Computed values

- Sr2HfGeO6 (space group I4/m, No. 87): HSE06 hybrid DFT computed E_g (direct) 6.44 eV, computed band gap with SOC 6.39 eV, D_calc 7.07 g/cm^3, energy relative to competing phases 31 meV atom⁻¹
- In4ZrSe2S6 (space group R3m, No. 160): HSE06 hybrid DFT computed band-gap energy 1.69 eV
- NiCuAl3 (space group P-3m1, No. 164): r2SCAN meta-GGA formation energy per atom -0.46 eV/atom
- KCr3Ir2S8 (space group C2/m, No. 12): r2SCAN meta-GGA formation energy per atom -0.89 eV/atom
- Ag8Cd3MnSn4Te12SeS3 (space group Pm, No. 6): r2SCAN+rVV10 bulk modulus 46 GPa
- (102)-oriented Sr2CaO3 surface (space group Fddd, No. 70): r2SCAN+rVV10 γ_surf 0.97 J/m^2
- Mn2TiO6 (space group P42/mnm, No. 136): r2SCAN meta-GGA formation energy per atom -2.43 eV/atom
- vanadium pentoxide (V2O5) (space group P4/n, No. 85): HSE06 hybrid DFT computed band-gap energy 2.40 eV; vs experimental value: V2O5 (Pmmn): band gap 2.2 eV (indirect)
- NaHf2Ta2Al13Si (space group P4/nmm, No. 129): DFT (PBEsol) atomic volume 16.7 Å3/atom
- YPd2Ga (space group Pnma, No. 62): r2SCAN meta-GGA atomic volume 18.2 Å3/atom
- Mg3In28CrN32 (space group P3m1, No. 156): r2SCAN meta-GGA D_calc 6.47 g/cm^3, energy relative to competing phases 29 meV atom⁻¹, E_coh per atom 3.75 eV/atom
- Tl6Cd2Br3Cl7 (space group Pm): r2SCAN+rVV10 formation energy per atom -1.19 eV/atom
- (010)-oriented PrNi4Ru surface (space group Cmmm, No. 65): r2SCAN meta-GGA γ_surf 1.99 J/m^2
- KSc12Te15 (space group P-62m, No. 189): r2SCAN+rVV10 magnetic moment per atom 0.00 μ_B/atom
- MnU2O6 (space group Immm): HSE06 hybrid DFT largest atomic magnetic moment 4.37 Bohr magnetons, magnetization 0.00 T, ferromagnetic stabilization energy relative to the lowest competing magnetic order -6 meV per magnetic atom
- Zn2Sn2Sb3As (space group C2), (001) surface: r2SCAN+rVV10 (remark: may be polar) γ_surf 0.71 J/m^2
- ZrGe7O16 (space group C2, No. 5): HSE06 hybrid DFT computed E_g (direct) 5.73 eV, D_calc 3.46 g/cm^3, energy relative to competing phases 55 meV atom⁻¹
- Co3Ga3Ge (space group R-3m, No. 166): r2SCAN meta-GGA atomic volume 12.9 Å3/atom
- GdBiV5O14(PO4) (space group P1, No. 1): r2SCAN meta-GGA D_calc 4.12 g/cm^3, energy relative to competing phases 56 meV atom⁻¹, E_coh per atom 5.75 eV/atom
- delafossite copper gallium oxide (space group R-3m, No. 166): the study of doping limits (r2SCAN, against HSE06's band edges) n-type doping limit below the CBM 0.64 eV, p-type doping limit above the VBM -0.70 eV
- TlSr2NbO6 (space group P21/c, No. 14): r2SCAN meta-GGA bulk modulus 143 GPa
- (111)-oriented antiperovskite Ni3ZnC surface, spin polarisation off: r2SCAN meta-GGA workfunction 5.24 eV
- antiferrodistortive strontium titanate: an optimally tuned hybrid (PBE-based) tuned short-range Hartree–Fock exchange fraction 22.3 %, Wannier function spread (tuning orbital) 1.25 Å²
- PrNb3O9 (space group Pna21): r2SCAN meta-GGA atomic volume 12.1 Å3/atom; vs experimental value: PrNb3O9 (P21/c): volume 12.84 Å³/atom (293 K, diffraction)